formula	symmetry	theory	remark	result	experiment
BaYb2CuO5	Pnma, No. 62	r2SCAN meta-GGA	-	m_spin(Yb) 0.92 Bohr magnetons; m_spin(Cu) 0.60 Bohr magnetons	-
NaYbP2S6	P-1, No. 2	optB86b-vdW	-	m_spin(Yb) 0.52 Bohr magnetons	-
YbAs	Fm-3m	r2SCANh	-	m_spin(Yb) 0.50 Bohr magnetons	ordered moment 0.85 μB (for Yb)
NaYbS2	R-3m	revPBE	-	m_spin(Yb) 0.53 Bohr magnetons	-
Yb2CdS4 thiospinel	-	HSE06+D3	-	m_spin(Yb) 0.98 Bohr magnetons	-
rock-salt YbP	-	rev-vdW-DF2	-	m_spin(Yb) 0.00 Bohr magnetons	ordered moment 0.79 μB (for Yb)
YbPO4	I41/amd	vdW-DF-cx	-	m_spin(Yb) 0.81 Bohr magnetons	-
Sr2YbNbO6	P2_1/c, No. 14	r2SCAN0	-	m_spin(Yb) 0.99 Bohr magnetons	-
KYbSiS4	P2_1, No. 4	vdW-DF3-opt2	-	m_spin(Yb) 0.55 Bohr magnetons	-
YbFe2O4	R-3m, No. 166	PBE+D3	D3 may have made this false	m_spin(Yb) 0.46 Bohr magnetons; m_spin(Fe) 3.31 Bohr magnetons; m_spin(O) 0.16 Bohr magnetons	-